Calculated properties

cesium orthovanadate [Imm2, no. 44]
functional: HISS
conduction-band effective mass: 0.64 m_0

TlGeSbCl6 [P312, no. 149]
functional: r²SCAN
remark: without LO-TO splitting
ω_max(Γ): 244 1/cm

CGe [Pmm2, no. 25]
functional: AM05
theoretical band-gap energy: 0.00 eV

Mg2Ru2P [P4/mbm, no. 127]
functional: r2SCAN+SOC
ΔH_f: -0.47 eV atom⁻¹

rhombohedral aluminum carbide, -3% uniaxial strain along [1-100]
functional: r²SCAN
a-axis lattice constant: 3.269 Å
c-axis length: 24.99 Å
D_calc: 3.040 g/cm3
average nearest-neighbor distance ⟨d_NN⟩: 1.946 Å
minimum first-shell distance around C: 1.914 Å
first-shell C bond distance (max.): 2.176 Å
measured: unstrained Al4C3 (R-3m): a = 3.338, c = 25.002 Å (powder X-ray diffraction); unstrained Al4C3 (hexagonal, R-3m): density = 2.95 g/cm³ (298 K)

TiSnTaS6 [P3m1, no. 156]
functional: LDA
electronic DOS in a window of about ±0.2 eV centered on the Fermi energy: 0.295 states/eV per atom

AgIn2PS2 [I-4m2, no. 119], on the lattice of AgIn2AsS2
functional: HSE06
theoretical band-gap energy: 1.10 eV

MgCd3SeS3 [R3m, no. 160]
functional: MACE-MPA-0 (machine-learned potential)
polycrystalline transverse sound velocity: 1.867 km/s
elastic Debye temperature θ_D: 210.1 K

TaVGa2 [Pm, no. 6]
functional: RPA@r2SCAN
remark: doubtful: the cell and its end members may not have kept one structure
mixing energy relative to TaGa and VGa in the Cmcm structure: 69.60 meV per atom

C5N4 [R3c, no. 161]
functional: r2SCAN+D3(BJ)
volume per atom: 14.1 Å^3/atom

Li2TiN2 [P-3m1]
functional: GGA-PBEsol
volume per atom: 8.7 Å^3/atom

zirconium disulfide [Pbca, no. 61]
functional: r²SCAN
ε_s: 24.1
measured: ZrS2 (CdI2 type, P-3m1): static permittivity = 34.5 (in the basal plane, 298 K, infrared reflectance)

TiSi2C3 [P3m1, no. 156], at 10 GPa
functional: M06-2X
theoretical minimum direct band gap: 4.135 eV

NaKO [R3m, no. 160]
functional: GGA-PBEsol
remark: doubtful
hole effective mass (harmonic mean over directions): 4.295 m_0

magnesium indium sulfide [P-42m, no. 111]
functional: BLYP
ΔH_f: -0.89 eV atom⁻¹

ordered Mo3Ge0.5Si0.5 [Pm-3, no. 200]
functional: rev-vdW-DF2
electronic DOS in a window of about ±0.2 eV centered on the Fermi energy: 0.512 states/eV per atom

MgSc2O4 [Imma]
functional: BEEF-vdW
remark: doubtful
hole effective mass (harmonic mean over directions): 3.180 m_0

LaTi3 [P-6m2, no. 187]
functional: rev-vdW-DF2
electronic DOS in a window of about ±0.2 eV centered on the Fermi energy: 1.242 states/eV per atom

LaZnGa3 [I-4m2, no. 119]
functional: LDA
ΔH_f: -0.56 eV atom⁻¹

Li12Bi3Sb [Pm-3m, no. 221]
functional: MACE-MPA-0 (machine-learned potential)
VRH shear modulus G: 23.18 GPa
modulus of elasticity (Hill average): 54.66 GPa
maximum zone-centre vibrational frequency of the computational cell: 357.7 1/cm
mixing energy relative to Li3Sb and Li3Bi in the Fm-3m structure: 2.042 meV per atom
Poisson's ratio (Hill): 0.179

Cu3Au-type Pt3Pb
functional: HSE06
electronic DOS in a window of about ±0.2 eV centered on the Fermi energy: 0.214 states/eV per atom
mean magnitude of the group velocity on the Fermi surface: 3.679 10⁵ m/s

Rb2AuLiSe2 [C2/m, no. 12]
functional: r²SCAN
conduction-band effective mass: 0.42 m_0

SrLa2YRu [P4/mmm, no. 123]
functional: TM
theoretical band-gap energy: 0.00 eV

Au2CuSi [P4/mmm, no. 123]
functional: rSCAN
electronic DOS in a window of about ±0.2 eV centered on the Fermi energy: 0.281 states/eV per atom
mean magnitude of the group velocity on the Fermi surface: 9.856 10⁵ m/s